Task: estimate the r²SCAN result for orthorhombic intermetallic ZrZnGaAl in Pmmm, orthorhombic.
Answer: average volume per atom 17 Å3/atom

Q: What does r²SCAN give for orthorhombic strontium indium silicide Sr3In2Si2 in Immm, orthorhombic?
A: The average volume per atom is 30 Å3/atom.

Q: What does r²SCAN+rVV10 give for triclinic TaS2I2 in P-1, triclinic?
A: The average volume per atom is 29 Å3/atom.

Task: estimate the r²SCAN result for FrEuO2 in P63/mmc.
Answer: average volume per atom 20 Å3/atom

Task: estimate the r²SCAN result for tetragonal intermetallic CrCo4Al5 in P4/mmm, tetragonal.
Answer: average volume per atom 12 Å3/atom

Task: estimate the r²SCAN+rVV10 result for InSnSb in Cm.
Answer: average volume per atom 27 Å3/atom

Q: What does r²SCAN give for hexagonal manganese cobalt zinc nitride Mn4CoZnN2 in P-6m2, hexagonal?
A: The average volume per atom is 11 Å3/atom.

Task: estimate the r²SCAN result for Pa2O4F in R-3m.
Answer: average volume per atom 14 Å3/atom

Q: What does r²SCAN give for orthorhombic dysprosium osmium boride DyOsB2 in Pnma, orthorhombic?
A: The average volume per atom is 12 Å3/atom.

As measured, BaTm2NiO5 (Pnma) has a volume of 13.37 Å³/atom (diffraction).
Task: estimate the r²SCAN+U result for BaTm2NiO5 in Pnma.
Answer: average volume per atom 13 Å3/atom

Task: estimate the r²SCAN result for Ba2Sr7 in P-31m.
Answer: average volume per atom 59 Å3/atom

Q: What does r²SCAN give for monoclinic barium indium gallium oxide Ba3InGa2O8 in C2/m, monoclinic?
A: The average volume per atom is 16 Å3/atom.

Q: What does r²SCAN give for monoclinic intermetallic La2ScGa in P21/m, monoclinic?
A: The average volume per atom is 28 Å3/atom.

Q: What does r²SCAN+rVV10 give for hexagonal tungsten(IV) telluride (WTe2) in P-6m2, hexagonal?
A: The average volume per atom is 28 Å3/atom.

Task: estimate the r²SCAN result for SrMg9Zn3 in C2/m.
Answer: average volume per atom 22 Å3/atom

Task: estimate the r²SCAN result for monoclinic intermetallic LaAgIn3 in C2/m, monoclinic.
Answer: average volume per atom 26 Å3/atom

Q: What does r²SCAN give for monoclinic thallium silver zirconium sulfide Tl2Ag2ZrS4 in C2/m, monoclinic?
A: The average volume per atom is 23 Å3/atom.

Task: estimate the r²SCAN result for orthorhombic intermetallic Ba2MgIr2Ga in Ibam, orthorhombic.
Answer: average volume per atom 25 Å3/atom

Q: What does r²SCAN+rVV10 give for triclinic C8H13Cl2N5O4Zn in P-1, triclinic?
A: The average volume per atom is 10 Å3/atom.

Q: What does r²SCAN give for monoclinic K2PtH2F8 in P21/c, monoclinic?
A: The average volume per atom is 14 Å3/atom.

Q: What does r²SCAN give for tetragonal intermetallic TiCu2 in I4/mmm, tetragonal?
A: The average volume per atom is 13 Å3/atom.

Q: What does r²SCAN+U give for Fe2Si2O7 in P21/c?
A: The average volume per atom is 15 Å3/atom.

Task: estimate the r²SCAN result for Sc3Rh7P4 in C2/m.
Answer: average volume per atom 15 Å3/atom

Q: What does r²SCAN give for EuNb2O6 in Pnma?
A: The average volume per atom is 13 Å3/atom.

Task: estimate the r²SCAN+rVV10 result for monoclinic rubidium lithium thallium chloride Rb3LiTl4Cl8 in C2/m, monoclinic.
Answer: average volume per atom 32 Å3/atom

Q: What does r²SCAN give for monoclinic lithium mercury sulfide Li2HgS2 in C2/m, monoclinic?
A: The average volume per atom is 23 Å3/atom.

Q: What does r²SCAN give for trigonal bismuth titanium niobium oxide BiTiNbO6 in P-31c, trigonal?
A: The average volume per atom is 13 Å3/atom.

Q: What does r²SCAN+rVV10 give for triclinic C15H9F5N2O3 in P-1, triclinic?
A: The average volume per atom is 10 Å3/atom.

Q: What does r²SCAN give for WPt4 in I4/m?
A: The average volume per atom is 15 Å3/atom.

Q: What does r²SCAN give for cubic sodium barium copper fluoride Na4BaCu3F12 in Im-3, cubic?
A: The average volume per atom is 13 Å3/atom.

Q: What does r²SCAN give for TiCrAl6 in P4/mmm?
A: The average volume per atom is 15 Å3/atom.

Measurements on Mn3WO6 (R-3) find a volume of 11.96 Å³/atom (diffraction).
Q: What does r²SCAN+U give for rhombohedral manganese tungsten oxide Mn3WO6 in R3, rhombohedral?
A: The average volume per atom is 12 Å3/atom.